First-principles data

| Compound | Symmetry | System | Functional | Result | measured |
|---|---|---|---|---|---|
| D019 Fe$_3$Ga | P6$_3$/mmc, No. 194 | +3% biaxial strain in the (0001) plane, other dimensions held | r2SCAN | electronic density of states near the Fermi level (within about 0.2 eV) 0.589 states/eV per atom; spin polarization near E$_F$ -25.74 %; maximum spin magnetic moment on a single atom 2.611 μ_B | unstrained Fe3Ga (Fm-3m): ordered moment 1.7 μB (for Fe) |
| NiAs-type vanadium monosulfide | - | - | r²SCAN+rVV10 | electronic density of states near the Fermi level (within about 0.2 eV) 0.745 states/eV per atom; Fermi-surface average of v$_F$ 3.622 10⁵ m/s | - |
| S$_3$SnTeZr | P3m1, No. 156 | - | rev-vdW-DF2 | electronic density of states near the Fermi level (within about 0.2 eV) 0.327 states/eV per atom | - |
| Ag$_2$Cu$_7$ | Immm, No. 71 | - | PBEsol | electronic density of states near the Fermi level (within about 0.2 eV) 0.274 states/eV per atom; G$_H$ 36.53 GPa; E$_{VRH}$ 101.3 GPa; Poisson's ratio from the Hill-averaged bulk and shear moduli 0.387; longitudinal wave velocity of the polycrystalline aggregate 4.524 km/s; transverse sound velocity v$_t$ of the polycrystalline aggregate 1.943 km/s | - |